First-principles data

* IrMo2NiSi2 (F-43m), P = 4 GPa: TM density of states within about 0.4 eV of the Fermi energy 0.931 states/eV per atom
* CoIr2Pd2 (I4/mmm): MACE-MPA-0 (machine-learned potential) G_VRH 108.1 GPa, isotropic Young's modulus in the Voigt–Reuss–Hill (VRH) scheme 282.9 GPa, elastic constant C11 450.1 GPa, elastic constant C12 118.4 GPa, elastic constant C13 194.0 GPa, elastic constant C33 313.1 GPa
* Al2S4Sr (I422): hybrid DFT (HSE06) bulk modulus 37 GPa
* B2NP (Pmma): r2SCAN+D3(BJ) ΔEf -0.33 eV atom⁻¹
* AgAlInSc (Pmmm), -0.75% [010] uniaxial strain: SCAN+rVV10 density of states within about 0.2 eV of the Fermi energy 0.475 states/eV per atom, ⟨vF⟩ 6.715 10⁵ m/s, strain energy Es 0.503 meV per atom, longitudinal stress in uniaxial tension (+) or compression (−) -0.839 GPa
* Ag4B4TeSSe6 (P1): BEEF-vdW volume 19.9 Å³ per atom
* ordered Ba0.75Sr0.25NiO2 (Imm2), -0.5% [001] uniaxial strain: DFT (r2SCAN) lattice parameter a 5.681 angstrom, b 9.494 angstrom, unit cell dimension c 9.047 angstrom, theoretical density 5.870 g/cm^3, mean nearest-neighbor separation 2.073 angstrom, shortest O–X distance (X in the first shell) 1.875 angstrom
* CH2N4 (P1): r2SCAN+D3(BJ) lattice parameter a 3.519 angstrom, b 4.656 angstrom, unit cell dimension c 4.880 angstrom, theoretical density 1.663 g/cm^3, mean nearest-neighbor separation 1.168 angstrom; vs measured: a = 3.725, b = 4.773, c = 4.936 Å (293 K, X-ray diffraction, on the paper's own axes)
* Mn3NbTe4 (P-43m): DFT-PBEsol spin polarization near the Fermi level -65.23 %, largest single-site spin moment (m_max) 3.748 μ_B
* MgPt4PdSb (P4/mmm), +1.5% biaxial strain in the (001) plane, other dimensions held: DFT (r2SCAN) density of states within about 0.2 eV of the Fermi energy 0.370 states/eV per atom, mean in-plane stress (negative in compression) 5.501 GPa
* Hg5Se4Te (R3m), -1.5% biaxial strain in the (0001) plane: PET-MAD-S 1.6 (machine-learned potential) volume 30.4 Å³ per atom
* BaYCuTe2Se (Cmc21): DFT-PBEsol CBM effective mass 0.61 mₑ
* Ta3W2Mo (Cmmm): DFT (r2SCAN) (remark: doubtful: it includes the strain energy of another functional's geometry) ΔEf -0.12 eV atom⁻¹
* NaGaSe2 (Ibam): SCAN calculated Eg 2.03 eV
* C4H6O2 (P21/c), P = 3 GPa: rMS-RPBEl calculated Eg 5.26 eV
* NbSiV2 (Ama2), (100) in-plane biaxial strain of +0.5%: DFT (r2SCAN) longest V–X distance (X = first-shell neighbor) 2.996 angstrom, strain perpendicular to the (100) plane -0.394 %
* Al3O8ScZn2 (Cm): SCAN calculated Eg 3.44 eV
* BrGeH3 (Cmc21): HSE06+D3 frequency of the lowest Γ-point optical mode (negative values denote imaginary frequencies) 33.35 cm^-1
* Ga5In2P6Sb (R3m), ε_biax = +2.25% in the (0001) plane, all other strains zero: GW (G0W0 from r2SCAN) calculated lowest direct bandgap 0.728 eV
* Mo3Ti4 (Cm): PET-MAD-S 1.6 (machine-learned potential) volume 16.4 Å³ per atom
* NOZr4 (I41md): DFT (LDA) (remark: doubtful: the average over energy may be far from the value at the Fermi level itself, and can even change the other way) density of states within about 0.4 eV of the Fermi energy 0.516 states/eV per atom
* AlGa (R-3m), -1.5% biaxial strain in the (0001) plane, other dimensions held: hybrid DFT (HSE06) density of states within about 0.2 eV of the Fermi energy 0.328 states/eV per atom, ⟨vF⟩ 16.32 10⁵ m/s
* AgCuNiPtTi4 (Pmm2): EAM (force field) (remark: doubtful: it relaxed to a cell whose proportions differ from the given one's by over 8%) bulk modulus 124 GPa
* Ti4Mn2Rh4Au2Al3Ga (Fmm2), +3% uniaxial strain along [010]: DFT (r2SCAN) lattice parameter a 8.475 angstrom, b 8.748 angstrom, unit cell dimension c 12.36 angstrom, theoretical density 9.113 g/cm^3, mean nearest-neighbor separation 2.587 angstrom, shortest Al–X distance (X in the first shell) 2.581 angstrom